Computed values

At the r2SCAN+rVV10 level, Th3P4-type La3Se4 shows a formation energy of -2.3 eV/atom. Experiment gives it a formation enthalpy of -1340 kJ/mol (298 K).

At the DFT-r2SCAN level, B36Sc17Sn (No. 166) shows a bulk modulus of 192 GPa.